Computed values

| Formula | Space group | System | Method | Calculated bandgap [eV] | experimental value |
|---|---|---|---|---|---|
| hexagonal Al₃As₂P | P6₃mc | -3% uniaxial deformation along [11̄00] | HSE | 1.9 | - |
| tetragonal strontium hafnium oxide | - | under biaxial strain of +0.75% in the (110) plane | LC-ωPBE | 11.2 | unstrained SrHfO3 (cubic perovskite, Pm-3m): band gap = 6.1 eV |
| tetragonal Al₆Nb₂Ni₃Rh | I4mm | under an applied pressure of 5 GPa | HSE | 0.0 | - |
| SrLaRh2N2 | P-4m2 | - | TPSS | 0.0 | - |
| tetragonal AgCa₁₀Cu | I4/mmm | under biaxial strain of -2.4% in the (110) plane | HISS | 0.0 | - |
| orthorhombic Ga₆HfLa₃Sc₂ | Cmmm | - | HISS | 0.0 | - |
| tetragonal Sn₂TiZr₅ | I4/mmm | shear strain of +4.5% between the [001] and [110] directions | HSE | 0.0 | - |
| rhombohedral HNbTe₂ | R3m | - | LDA | 0.9 | - |
| orthorhombic Ag₂S (silver(I) sulfide) | P2₁2₁2₁ | at the lattice parameters of Ag₂Se | r²SCAN | 0.0 | unstrained Ag2S (P21/c): band gap = 1.0 eV (diffuse reflectance spectroscopy) |
| tetragonal GeIr₆Si | I4̄2m | +2.25% strain along [001], no Poisson relaxation | HSE | 0.0 | - |
| MgPbSSe | C2/m | - | HISS | 1.7 | - |
| monoclinic La₆SSb₃Se₂ | C2/m | -1.5% uniaxial deformation along [010] | r²SCAN | 0.0 | - |
| MgSc3O | Pm-3m | +1.5% shear strain between [110] and [001] | r2SCAN-L | 0.0 | - |
| tetragonal O₂YZr | P4/mmm | - | HSE | 0.0 | - |
| hexagonal Al₅C₃N | P6₃mc | -1% uniaxial deformation along [112̄0] | LDA | 0.7 | unstrained Al5C3N (alloy, P63/mmc): band gap = 2.2 eV |
| tetragonal AlGe₂Sb | I4̄2d | - | HSE | 0.8 | - |